Experimentally, CuAl0.5Ga0.5O2 (alloy, R-3m) has a band gap of 2.84 eV (optical absorption). With r2SCAN, we obtain for Cu2AlGaO4 (P-6m2) (superlattice with a 2 + 2 repeat) a calculated E_gap of 1.60 eV. Calculations on NiAuSn (I4/mmm) (uniaxial strain ε = +0.75% along [100]) with LDA yield an electronic DOS in a window of about ±0.2 eV centered on the Fermi energy of 0.657 states/eV per atom, a strain energy of 0.313 meV per atom and a uniaxial stress (tension positive) of 0.760 GPa. Calculations on ScMo5 (C2/m) with r2SCAN yield an electronic DOS in a window of about ±0.2 eV centered on the Fermi energy of 0.654 states/eV per atom. Calculations on ZnRuGa (Pmmm) with HSE06 yield an electronic DOS in a window of about ±0.2 eV centered on the Fermi energy of 0.399 states/eV per atom, an average electron speed at the Fermi level of 6.532 10⁵ m/s, a G_H of 60.25 GPa, a Hill-averaged Young's modulus of 156.6 GPa, a Poisson's ratio from the Hill-averaged bulk and shear moduli of 0.300 and a longitudinal sound velocity v_l (polycrystalline) of 5.192 km s⁻¹. Calculations on Co7Au (Fm-3m) with r2SCAN yield a formation enthalpy of 0.12 eV per atom. With PBEsol, we obtain for Y2BiO2 (I4/mmm) an electronic DOS in a window of about ±0.4 eV centered on the Fermi energy of 0.119 states/eV per atom. Calculations on half-Heusler TiCoAs with HSE06 yield a calculated E_gap of 1.75 eV. With r2SCAN, we obtain for Y2B3C (Imm2) a lowest zone-center optical phonon frequency (negative if imaginary) of 179.3 cm^-1.